formula	space group	system	theory	remark	result	experiment
tetragonal Hf4CN2	I-4m2	-	DFT (PBEsol)	without LO-TO splitting	highest Γ-point phonon frequency 590 cm⁻¹	-
tetragonal Sr2MnO2Cl2	I4/mmm	+0.8% uniaxial deformation along [001]	DFT (r2SCAN)	-	net spin moment 0.71 μB/atom	-
HgBiOS	C2	-	DFT (r2SCAN)	-	average electron effective mass 0.37 mₑ	-
monoclinic CuAlTe2	Pm	-	r2SCAN+D3(BJ)	-	volume 26.2 Å3/atom	-
hexagonal SrPdP	P6_3/mmc	-	DFT (PBEsol)	-	electrical resistivity at 300 K 29.5 micro-ohm cm	-
tetragonal FeTaO4	I-4m2	(001)-plane biaxial strain: -1.2%	r2SCAN+rVV10	-	volume 12.1 Å3/atom	-
hexagonal HfPtNiGa	P-6m2	-	DFT-LDA	-	E_form -0.84 eV per atom	-
LaScIn2O6	R-3	+1.6% uniaxial strain along [11-20], other dimensions held	SevenNet-l3i5+D3(BJ) (machine-learned potential)	-	strain energy per atom 2.555 meV/atom; longitudinal stress in uniaxial tension (+) or compression (−) 3.335 GPa	-
monoclinic Cd2HgSe3	Cc	(001)-plane biaxial strain: +1.5%	DFT (r2SCAN)	without LO-TO splitting	highest Γ-point phonon frequency 182 cm⁻¹	-
orthorhombic ordered Si0.5Ge0.5	Pmma	-	DFT (PBEsol)	without LO-TO splitting	highest Γ-point phonon frequency 479 cm⁻¹	Si0.5Ge0.5 (diamond-type random alloy, Fd-3m): highest zone-centre phonon = 490 cm⁻¹ (film, 300 K, Raman scattering)
ZrRhCo4	F-43m	-	DFT (r2SCAN)	-	net spin moment 1.19 μB/atom	-
KNa2P	Pmmn	-	DFT (PBEsol)	-	G_VRH 10.74 GPa; modulus of elasticity (Hill average) 26.71 GPa; VRH Poisson's ratio 0.243; longitudinal acoustic velocity (polycrystalline average) 4.256 km s⁻¹; transverse acoustic velocity vT in polycrystalline form 2.478 km s⁻¹; elastic Debye temperature θD 271.0 K	-
orthorhombic Ti2WAl5	Pmm2	-	DFT (r2SCAN)	-	N(E) within ~0.2 eV of EF 0.520 states/eV per atom	-
rhombohedral ScAsO3	R3m	-	SevenNet-0+D3(BJ) (machine-learned potential)	-	K0 89 GPa	-
Mg3Au4Zn	P4/mmm	-	hybrid DFT (HSE06)	-	N(E) within ~0.2 eV of EF 0.234 states/eV per atom	-
rhombohedral ordered AlAs0.2Sb0.8	R3m	-	DFT (r2SCAN)	-	volume 28.1 Å3/atom	-